Simulation summary

1. tetragonal LiNaMoSe4 in I-4: r2SCAN50 calculated smallest direct gap 4.371 eV
2. tetragonal WNi8 in I4/mmm: MACE-MPA-0 (machine-learned potential) elastic constant C44 127.8 GPa, VRH Poisson's ratio 0.304, longitudinal sound velocity v_l (polycrystalline) 5.645 km s⁻¹, aggregate shear-wave velocity V_S 2.993 km s⁻¹, elastic Debye temperature θ_D 442.8 K
3. rhombohedral Y2AsTe in R-3m: DFT-PBEsol cell volume per atom 26 A^3/atom
4. orthorhombic Cu2VTe2S2 in Cmm2: PBEsol+DMFT largest screened d-shell local moment in the paramagnetic phase 0.079 Bohr magnetons, largest equal-time local magnetic moment of any d shell 1.798 Bohr magnetons, mass enhancement factor 1.026
5. perovskite GdScO3, +1% uniaxial strain along [100]: DFT-HSE06 net magnetization 1.4 μB/atom
6. orthorhombic ordered Sc0.75In0.25N in Cmmm: PET-OMAD-S (machine-learned potential) isotropic average of the lattice thermal conductivity tensor at 300 K 12.60 W/(m·K), average lattice thermal conductivity of the isotopically pure crystal at 300 K 12.61 W/(m·K)
7. InGa2Al2As5 in I-4m2: PBEsol0 cell volume per atom 23 A^3/atom
8. tetragonal Mn2CoZn in P4mm, -1.5% biaxial strain in the (100) plane: DFT-r2SCAN (remark: without LO-TO splitting) highest-frequency Γ mode without LO–TO splitting 260 cm⁻¹
9. monoclinic BaSrBiTaO6 in Cm: DFT-PBEsol lowest zone-centre optic mode frequency (negative when imaginary) -31.45 cm⁻¹
10. TiSeTe in F-43m, on the lattice of HfSeTe: DFT (LDA) density of states N(E) averaged over approximately E_F ± 0.4 eV 0.592 states/eV per atom
11. monoclinic Hg2Ge2Bi3As in C2: r2SCAN+rVV10 density of states N(E) averaged over approximately E_F ± 0.2 eV 0.096 states/eV per atom
12. MoGeO2 in R-3m, -3% uniaxial strain along [11-20]: PBEsol+DMFT largest screened d-shell local moment in the paramagnetic phase 0.116 Bohr magnetons, largest equal-time local magnetic moment of any d shell 1.628 Bohr magnetons, mass enhancement factor 1.123
13. delafossite CuInO2, +1.5% uniaxial strain along [11-20]: HISS lowest zone-centre optic mode frequency (negative when imaginary) 128.2 cm⁻¹
14. tetragonal Cu2Ag2SnSb in P4mm: OFR2 calculated electronic band gap 0.0 eV
15. tetragonal Pd3CoAg2 in P4/mmm: PET-OMat-S (machine-learned potential) cell volume per atom 15 A^3/atom
16. tetragonal BiOI in P4/nmm: rev-vdW-DF2 cell volume per atom 25 A^3/atom [lab value: volume 24.16 Å³/atom (diffraction)]